Zr2VAl3 (R-3m), -2.4% uniaxial strain along [0001]; r2SCAN; average DOS within approximately ±0.2 eV of the Fermi level: 0.752 states/eV per atom; spin polarization near the Fermi level: -6.64 %; maximum local spin moment: 1.149 Bohr magnetons; E_strain: 6.659 meV per atom; uniaxial stress (+ tensile, − compressive): -5.056 GPa
RhPt2Sn (P4/mmm), [110] axis strained uniaxially by +2.4%; PBEsol; average DOS within approximately ±0.2 eV of the Fermi level: 0.631 states/eV per atom; average Fermi velocity: 2.958 10⁵ m/s; E_strain: 7.282 meV per atom; uniaxial stress (+ tensile, − compressive): 5.681 GPa
tetragonal Bi2Pd; r2SCAN; average DOS within approximately ±0.2 eV of the Fermi level: 0.426 states/eV per atom; average Fermi velocity: 8.379 10⁵ m/s; shear modulus (VRH average): 13.86 GPa; polycrystalline Young's modulus (Hill): 38.34 GPa; C11: 89.87 GPa; C12: 55.62 GPa
LaBiRuAlO6 (R3); rev-vdW-DF2; average DOS within approximately ±0.2 eV of the Fermi level: 0.460 states/eV per atom; spin polarization near the Fermi level: -87.00 %; maximum local spin moment: 0.733 Bohr magnetons
RuRh2Pt (I-4m2); LDA; average DOS within approximately ±0.2 eV of the Fermi level: 1.145 states/eV per atom; average Fermi velocity: 4.602 10⁵ m/s
La2PdZnAs2O2 (P-4m2), +1.6% uniaxial strain along [100]; PBEsol; average DOS within approximately ±0.2 eV of the Fermi level: 0.444 states/eV per atom; E_strain: 1.280 meV per atom; uniaxial stress (+ tensile, − compressive): 1.615 GPa
SrRuIrSe6 (P312); r2SCAN; average DOS within approximately ±0.2 eV of the Fermi level: 0.546 states/eV per atom
Ir2InGa (P4/mmm); optB86b-vdW; average DOS within approximately ±0.2 eV of the Fermi level: 0.319 states/eV per atom
LaAgCuAl3 (P-6m2), constrained to the LaAgCuZn3 lattice; r2SCAN; average DOS within approximately ±0.2 eV of the Fermi level: 0.251 states/eV per atom; polarization-averaged intraband plasma energy: 4.347 eV; in-plane Drude plasma frequency: 4.587 eV; c-axis unscreened plasma energy: 3.821 eV; orientation-averaged ρλ product: 19.57 10⁻¹⁶ Ω m²; (ρλ)_ab: 17.36 10⁻¹⁶ Ω m²
NbNi (P4/nmm); HISS; average DOS within approximately ±0.2 eV of the Fermi level: 0.433 states/eV per atom; average Fermi velocity: 5.263 10⁵ m/s; shear modulus (VRH average): 84.23 GPa; polycrystalline Young's modulus (Hill): 224.4 GPa; C11: 302.0 GPa; C12: 194.5 GPa; vs expt.: NbNi (amorphous): Young's modulus 129 GPa
TiRh5 (Cmmm), [001] axis strained uniaxially by -2%; LDA; average DOS within approximately ±0.2 eV of the Fermi level: 1.046 states/eV per atom; E_strain: 4.968 meV per atom; uniaxial stress (+ tensile, − compressive): -5.932 GPa
YIr2Al3 (P6/mmm); r2SCAN; average DOS within approximately ±0.2 eV of the Fermi level: 0.523 states/eV per atom; polarization-averaged intraband plasma energy: 5.142 eV; c-axis unscreened plasma energy: 7.018 eV; orientation-averaged ρλ product: 12.03 10⁻¹⁶ Ω m²; (ρλ)_ab: 15.99 10⁻¹⁶ Ω m²; bulk resistivity × MFP, c direction: 8.048 10⁻¹⁶ Ω m²
TiNbMn4 (F-43m); PBEsol; average DOS within approximately ±0.2 eV of the Fermi level: 1.420 states/eV per atom; spin polarization near the Fermi level: -0.10 %; shear modulus (VRH average): 66.00 GPa; polycrystalline Young's modulus (Hill): 179.8 GPa; C11: 284.1 GPa; C12: 183.6 GPa
CuGaAl (F-43m); LDA; average DOS within approximately ±0.2 eV of the Fermi level: 0.269 states/eV per atom; average Fermi velocity: 11.96 10⁵ m/s
CaIrSn3 (I4mm); PBEsol; average DOS within approximately ±0.2 eV of the Fermi level: 0.366 states/eV per atom; shear modulus (VRH average): 14.48 GPa; polycrystalline Young's modulus (Hill): 40.90 GPa; C11: 111.7 GPa; C12: 46.78 GPa; C13: 68.74 GPa
Hf3B4 (Immm); r2SCAN; average DOS within approximately ±0.2 eV of the Fermi level: 0.301 states/eV per atom
NiAs-type chromium monoselenide (P6_3/mmc); LDA (VWN) (remark: not the ground state); average DOS within approximately ±0.2 eV of the Fermi level: 0.642 states/eV per atom; average Fermi velocity: 3.346 10⁵ m/s; spin polarization near the Fermi level: 38.02 %; maximum local spin moment: 3.470 Bohr magnetons; vs expt.: ordered moment 2.9 μB (powder, for Cr, in the basal plane, neutron diffraction)
SrAg5 (P6/mmm), +3% biaxial strain in (11-20), no Poisson relaxation; r2SCAN; average DOS within approximately ±0.2 eV of the Fermi level: 0.386 states/eV per atom; E_strain: 17.39 meV per atom; average of the two in-plane principal stresses (tension taken as positive): 3.991 GPa
Ba2CaNbO6 (C2/m), -4.5% uniaxial strain along [100]; LAK; average DOS within approximately ±0.2 eV of the Fermi level: 0.926 states/eV per atom
Ag8Al (I4/mmm); HSE03; average DOS within approximately ±0.2 eV of the Fermi level: 0.245 states/eV per atom
L12 Fe3Ga; vdW-DF-cx; average DOS within approximately ±0.2 eV of the Fermi level: 0.568 states/eV per atom; average Fermi velocity: 2.671 10⁵ m/s; spin polarization near the Fermi level: -5.84 %; maximum local spin moment: 2.305 Bohr magnetons; vs expt.: Fe3Ga (Fm-3m): ordered moment 1.5 μB (for Fe, 298 K, site A)
CaRuRhP2 (I-4m2), constrained to the SrRuRhP2 lattice; r2SCAN; average DOS within approximately ±0.2 eV of the Fermi level: 0.310 states/eV per atom; polarization-averaged intraband plasma energy: 3.711 eV; in-plane Drude plasma frequency: 4.116 eV; c-axis unscreened plasma energy: 2.726 eV; orientation-averaged ρλ product: 21.42 10⁻¹⁶ Ω m²; (ρλ)_ab: 17.82 10⁻¹⁶ Ω m²
AsSbOS2 (P4/nmm); HSE06+D3(BJ); average DOS within approximately ±0.2 eV of the Fermi level: 0.027 states/eV per atom
CdFe2SiP (I4mm); vdW-DF-cx (remark: doubtful: the average over energy may be far from the value at the Fermi level itself, and can even change the other way); average DOS within approximately ±0.2 eV of the Fermi level: 0.820 states/eV per atom